hexagonal MnPtGa [No. 194] by MS2 (remark: in its own antiferromagnetic order) => magnetization M 0.00 μB/atom; vs expt.: net moment 1.1 μB/atom (saturated by a field of about 0.5 T along c, from 2 to 50 K, by magnetometry, on a single crystal)
Magnéli phase V4O7 by r²SCANh => magnetization M 0.55 μB/atom
hexagonal intermetallic Co2Al5 [No. 194] by PBE0 => magnetization M 0.00 μB/atom
β-CoAl by r²SCAN-L => magnetization M 0.00 μB/atom
kalininite (ZnCr2S4) by LAK => magnetization M 0.86 μB/atom; vs expt.: saturation moment per atom 0.8571 μB (single crystal, in a saturating field, 1.5 K, pulsed-field magnetisation)
cubic CoSe2 by revPBE+D3 => magnetization M 0.26 μB/atom
monoclinic CeMoO4Cl [No. 7] by PBEsol => magnetization M 0.10 μB/atom
Be3Mn4Si3O12S [P-43n] by HSE06 (remark: in its own antiferromagnetic order) => magnetization M 0.00 μB/atom
Magnéli phase V5O9 by optB86b-vdW => magnetization M 0.50 μB/atom
double perovskite Ba2NiWO6 by optB86b-vdW (remark: in its own antiferromagnetic order) => magnetization M 0.00 μB/atom
cubic intermetallic TiFe [No. 221] by MS2 => magnetization M 0.00 μB/atom
cubic ruthenium manganese germanide Ru2MnGe [No. 225] by OFR2 (remark: in its own antiferromagnetic order) => magnetization M 0.00 μB/atom